DFT results

pyrite-type silicon diphosphide (space group #205) / r²SCAN / atomic volume: 16 A^3/atom; vs observed: volume 15.28 Å³/atom (diffraction)
NaMnO2 (sodium manganese dioxide) (space group #62) / r2SCAN+U / atomic volume: 11 A^3/atom; vs observed: NaMnO2 (C2/m): volume 10.70 Å³/atom (diffraction)
CsPbO(CO3) (space group Pm) / r²SCAN / atomic volume: 18 A^3/atom
antiperovskite SnFe3N / PBE / atomic volume: 12 A^3/atom
Co2Cl5 (space group #12) / r2SCAN+U+rVV10 / atomic volume: 21 A^3/atom
TcMnBa2O6 (space group #194) / r2SCAN+U / atomic volume: 13 A^3/atom
Ga2Ni3Ta (space group #164) / r²SCAN / atomic volume: 13 A^3/atom
Mo2RuSe4 (space group #1) / r²SCAN / atomic volume: 22 A^3/atom
Mn3WB4 (space group #8) / r²SCAN / atomic volume: 9 A^3/atom
ZrHf2O6 (space group #189) / r²SCAN / atomic volume: 10 A^3/atom
AlHSe (space group #15) / r2SCAN+rVV10 / atomic volume: 15 A^3/atom
GeIrTe (space group #14) / PBE / atomic volume: 21 A^3/atom